DFT results

MnSb (P6₃/mmc, hexagonal) / PBE / volume: 20 A^3/atom [observed: volume 21.42 Å³/atom (diffraction)]
Ba₂CrO₄ (Pnma, orthorhombic) / PBE+U / volume: 18 A^3/atom [observed: Ba2CrO4 (Pna21): volume 16.76 Å³/atom (diffraction)]
L12 NbZn₃ / r2SCAN / volume: 15 A^3/atom [observed: volume 15.22 Å³/atom (diffraction)]
NaAlSi (P4/nmm, tetragonal), (110) in-plane biaxial strain of +1% / PBE+D3(BJ) / volume: 20 A^3/atom [observed: unstrained NaAlSi (P4/nmm): volume 21.03 Å³/atom (diffraction)]
WMo₆CrN₈ (Pm, monoclinic), (001) in-plane biaxial strain of -2% / LDA / volume: 9 A^3/atom
WSe₃ (C2/m, monoclinic) / PET-OMAD-S (machine-learned potential) / volume: 22 A^3/atom
In₂GaAlS₆ (Cm, monoclinic) / MACE-MPA-0 (machine-learned potential) / volume: 22 A^3/atom
Ge₄SSe₃ (Pm, monoclinic) / rev-vdW-DF2 / volume: 23 A^3/atom
Ti₂NbAlC₂ (P3m1, trigonal), under an applied pressure of 12 GPa / PBE / volume: 12 A^3/atom
TiTa (Cmmm) / PBEsol / volume: 17 A^3/atom
fluorite-type CoSi₂ / PET-OMat-S (machine-learned potential) / volume: 13 A^3/atom [observed: volume 12.87 Å³/atom (diffraction)]
γ-TiCu (P4/nmm) / PBEsol / volume: 14 A^3/atom [observed: volume 14.22 Å³/atom (diffraction)]
MgZn₇Te₈ (Pm, monoclinic) / SevenNet-l3i5 (machine-learned potential) / volume: 30 A^3/atom
Ti₂NP (R3̄m, rhombohedral) / rev-vdW-DF2 / volume: 12 A^3/atom
Mn3PtRu2Sb3 (P3m1) / PBEsol / volume: 18 A^3/atom
Ga3P2As (Imm2) / r2SCAN / volume: 21 A^3/atom